First-principles data

| compound | space group | system | method | remark | result | lab value |
|---|---|---|---|---|---|---|
| yttrium platinum germanide YPt₂Ge | P6₃/mmc | Pd dopant on a Pt site (PdPt), 1 out of 16 | r²SCAN+rVV10 | - | mean density of states in a window of roughly ±0.4 eV centred on EF 0.364 states/eV per atom | - |
| NiIn₂ intermetallic | Fm3̄m | - | r²SCAN | doubtful | mean density of states in a window of roughly ±0.4 eV centred on EF 0.397 states/eV per atom | - |
| Ti₆CuZn intermetallic | P4/mmm | - | HSE | - | mean density of states in a window of roughly ±0.4 eV centred on EF 0.915 states/eV per atom | - |
| zirconium lead telluride Zr₅Pb₃Te | P6₃/mcm | neutral Pb monovacancy (VPb), 36 atoms/cell | rev-vdW-DF2 | - | mean density of states in a window of roughly ±0.4 eV centred on EF 0.654 states/eV per atom | - |
| Ti₃In intermetallic | Fm3̄m | neutral interstitial N (Nᵢ), 32 atoms/cell | r²SCAN+rVV10 | - | mean density of states in a window of roughly ±0.4 eV centred on EF 0.862 states/eV per atom; spin polarization P close to the Fermi level -19.39 %; max. atomic spin moment ms 1.553 μB | - |
| AuCu₂SiS₄ | I4̄2m | neutral Au monovacancy (VAu), 32 atoms/cell | r²SCAN+SOC | doubtful: the average over energy may be far from the value at the Fermi level itself, and can even change the other way | mean density of states in a window of roughly ±0.4 eV centred on EF 0.571 states/eV per atom | - |
| Sc3P | Pnma | - | DFT-LDA | - | mean density of states in a window of roughly ±0.4 eV centred on EF 1.146 states/eV per atom | - |
| PtCu₂Al intermetallic | C2/m | neutral Cu-on-Al antisite defect (CuAl), 36 atoms/cell | GGA-PBEsol | - | mean density of states in a window of roughly ±0.4 eV centred on EF 0.312 states/eV per atom | - |
| Sr2Ir4SnSb3 | P-4m2 | - | rev-vdW-DF2 | - | mean density of states in a window of roughly ±0.4 eV centred on EF 0.573 states/eV per atom | - |
| Sn₂SiGe₃ | I4̄m2 | - | GGA-PBEsol | - | mean density of states in a window of roughly ±0.4 eV centred on EF 0.073 states/eV per atom | - |
| C15 LuRh₂ | Fd3̄m | Ru dopant on a Rh site (RuRh), 1 out of 16 | HSE | - | mean density of states in a window of roughly ±0.4 eV centred on EF 0.518 states/eV per atom | - |
| platinum telluride PtTe | R3̄m | Ca dopant on a Pt site (CaPt), doped with 3.85% calcium | r²SCAN+rVV10 | - | mean density of states in a window of roughly ±0.4 eV centred on EF 0.456 states/eV per atom | - |
| MoRh₃Al₂ intermetallic | P4/mmm | Cu dopant on a Rh site (CuRh) (13-fold site), 1 out of 12 | GGA-PBEsol | - | mean density of states in a window of roughly ±0.4 eV centred on EF 0.450 states/eV per atom | - |
| barium gold indium germanide Ba₂AuIn₄Ge₃ | P4̄m2 | neutral In-on-Ba antisite defect (InBa), 30 atoms/cell | r²SCAN+SOC | - | mean density of states in a window of roughly ±0.4 eV centred on EF 0.347 states/eV per atom | - |
| Pd₂Au₈Ag intermetallic | C2/m | - | DFT-LDA | - | mean density of states in a window of roughly ±0.4 eV centred on EF 0.323 states/eV per atom | - |
| scandium bismuth antimonide Sc₈BiSb₅ | I4̄ | Pb dopant on a Sb site (PbSb) (site 1 of 2), 1 out of 10 | WC | - | mean density of states in a window of roughly ±0.4 eV centred on EF 0.971 states/eV per atom | - |
| TaPd intermetallic | P4/nmm | W dopant on a Pd site (WPd), doped with 25% tungsten | GGA-PBEsol | - | mean density of states in a window of roughly ±0.4 eV centred on EF 0.760 states/eV per atom | - |
| 3R-silver nickel oxide | R3̄m | - | EV93 | - | mean density of states in a window of roughly ±0.4 eV centred on EF 0.454 states/eV per atom; spin polarization P close to the Fermi level 87.80 %; max. atomic spin moment ms 0.823 μB | AgNiO2 (2H hexagonal, charge-ordered sqrt3 x sqrt3 cell, P6322): ordered moment = 1.522 μB (for Ni, 4 K, neutron powder diffraction) |
| zirconium tantalum molybdenum carbide Zr₂Ta₂MoC₅ | Imm2 | Se dopant on a C site (SeC) (site 2 of 5), 1 out of 15 | rev-vdW-DF2 | - | mean density of states in a window of roughly ±0.4 eV centred on EF 0.350 states/eV per atom | - |
| scandium bismuth sulfide Sc₂BiS | Pmmn | - | GGA-PBEsol | - | mean density of states in a window of roughly ±0.4 eV centred on EF 0.571 states/eV per atom | - |
| zirconium iridium telluride Zr₆IrTe₂ | P31m | - | r²SCAN-L | - | mean density of states in a window of roughly ±0.4 eV centred on EF 0.699 states/eV per atom | - |
| Mg6In2Ga | P-62m | - | GGA-PBEsol | doubtful | mean density of states in a window of roughly ±0.4 eV centred on EF 0.326 states/eV per atom | - |
| La₂Pt₄Zn₃Al intermetallic | P4̄m2 | neutral La-on-Pt antisite defect (LaPt) (site 2 of 3), 30 atoms/cell | HSE | - | mean density of states in a window of roughly ±0.4 eV centred on EF 0.522 states/eV per atom | - |
| zirconium tantalum aluminum carbide ZrTa₃Al₂C₂ | P3m1 | neutral Zr monovacancy (VZr), 32 atoms/cell | mBEEF | - | mean density of states in a window of roughly ±0.4 eV centred on EF 0.312 states/eV per atom | - |
| ScFe₄Ga₄Al₄ intermetallic | I4/mmm | - | r²SCAN | - | mean density of states in a window of roughly ±0.4 eV centred on EF 0.469 states/eV per atom; spin polarization P close to the Fermi level -30.66 %; max. atomic spin moment ms 2.090 μB | - |
| Ti₄Co₃ intermetallic | R3̄ | neutral Ti monovacancy (VTi) (next to 6 Co and 2 Ti), 28 atoms/cell | r²SCAN | doubtful | mean density of states in a window of roughly ±0.4 eV centred on EF 0.706 states/eV per atom; spin polarization P close to the Fermi level 47.25 %; net spin magnetization integrated over the cell 10.59 μB; max. atomic spin moment ms 1.433 μB | - |
| ordered CuCoCl₃I₀.₅Br₀.₅ | P1 | - | r²SCAN | - | mean density of states in a window of roughly ±0.4 eV centred on EF 0.584 states/eV per atom; spin polarization P close to the Fermi level -65.83 %; max. atomic spin moment ms 2.636 μB | - |
| manganese cobalt germanide MnCo₂Ge | Cmmm | - | GGA-PBEsol | - | mean density of states in a window of roughly ±0.4 eV centred on EF 0.474 states/eV per atom; spin polarization P close to the Fermi level 46.93 %; max. atomic spin moment ms 2.889 μB | MnCo2Ge (Fm-3m): ordered moment = 3.61 μB (for Mn, spin moment, neutron scattering) |
| barium ruthenium platinum oxide BaRuPtO₆ | P312 | neutral O self-interstitial (Oᵢ), 27 atoms/cell | HSE | - | mean density of states in a window of roughly ±0.4 eV centred on EF 0.077 states/eV per atom; spin polarization P close to the Fermi level 78.76 %; net spin magnetization integrated over the cell 6 μB; max. atomic spin moment ms 1.636 μB | - |
| Ti₄AuAsN₂ | P6̄m2 | Sn dopant on an As site (SnAs), 1 out of 4 | GGA-PBEsol | - | mean density of states in a window of roughly ±0.4 eV centred on EF 0.591 states/eV per atom | - |
| Rh3CoNi3Al7 | P1 | neutral Ni vacancy (next to 8 Al, 2 Co and 4 Rh), 28-atom cell | r²SCAN | - | mean density of states in a window of roughly ±0.4 eV centred on EF 0.432 states/eV per atom | - |
| VFe₆Ga intermetallic | P4/mmm | Cd dopant on a Ga site (Cd_Ga), 1 out of 4 | r²SCAN+rVV10 | doubtful | mean density of states in a window of roughly ±0.4 eV centred on EF 0.584 states/eV per atom; spin polarization P close to the Fermi level -26.09 %; net spin magnetization integrated over the cell 52.58 μB; max. atomic spin moment ms 2.740 μB | - |